DFT results

| Compound | Space group | Case | Theory | Remark | Volume [Å3/atom] | measured |
|---|---|---|---|---|---|---|
| Co6PdNi | Pm | -3% biaxial strain in the (001) plane | EAM (force field) | - | 11.3 | - |
| GeBi2Sb2Te7 | P-3m1, #164 | uniaxial [11-20] strain of +3% | LDA | - | 31.4 | - |
| SnGeSi2O8 | Imm2 | +1.5% uniaxial strain along [010] | PBEsol | - | 9.5 | - |
| Ru2PtAgAl | I4mm | - | MACE-MPA-0 (machine-learned potential) | - | 14.8 | - |
| Ti2NbVN4 | C2/m, #12 | ε_biax = +1.2% in the (001) plane | GFN1-xTB (tight binding) | - | 8.3 | - |
| alpha-Si3N4 | P31c | -1% biaxial strain in the (10-10) plane | SevenNet-0 (machine-learned potential) | - | 10.5 | unstrained Si3N4 (P31c): volume = 10.49 Å³/atom (diffraction) |
| cubic perovskite cesium lead bromide | - | - | CHGNet 0.3.0 (machine-learned potential) | - | 43.8 | volume = 40.45 Å³/atom (diffraction) |
| h-boron nitride | - | - | optB88-vdW | - | 9.0 | volume = 9.04 Å³/atom (diffraction) |
| ScInN2 | C2/m, #12 | ε_biax = -0.5% in the (001) plane | PET-MAD-S 1.6 (machine-learned potential) | - | 11.9 | - |
| In2PAs | P-4m2, #115 | - | PBEsol | - | 26.8 | - |
| Cd5Se2Te3 | R3m, #160 | - | PET-OMat-S (machine-learned potential) | - | 33.7 | - |
| Cu2InGaO4 | C2/m | - | r2SCAN+D3(BJ)-ATM | - | 12.2 | - |
| Zn3SO2 | Cmc2_1, #36 | ε_biax = +1% in the (001) plane | PBE | - | 14.8 | - |
| PbGe5 | C2/m, #12 | - | WC | - | 26.1 | - |
| Ga3AlB2N6 | P3m1 | - | rev-vdW-DF2 | - | 9.7 | - |
| TaMo3Se8 | P-6m2 | -0.8% biaxial strain in the (0001) plane | PBE+D3(BJ) | - | 19.9 | - |
| Sr2HfMnO6 | P4/mmm, #123 | pressurized to 5 GPa | PBEsol | not the ground state | 12.1 | - |
| RuCoNi2Si8 | R3m | at 4 GPa | PBEsol | - | 13.0 | - |
| Sn (tin) | Imma, #74 | - | PET-MAD-S 1.6 (machine-learned potential) | - | 27.5 | Sn (I41/amd): volume = 27.05 Å³/atom (diffraction) |
| Ga3AlO6 | R3, #146 | ε_biax = +1.6% in the (0001) plane | PET-OMAD-S (machine-learned potential) | - | 9.6 | - |
| VNb2MoSi8 | P4/mmm, #123 | - | LDA | - | 13.5 | - |
| Cu2GaAl2 | P3m1, #156 | pressurized to 2 GPa | MACE-MPA-0 (machine-learned potential) | - | 14.7 | - |
| SnGeO4 | R-3m, #166 | - | rigid-ion Morse (force field) | - | 24.7 | - |
| CrTiN2 | P4/mmm, #123 | - | PBE | - | 9.3 | - |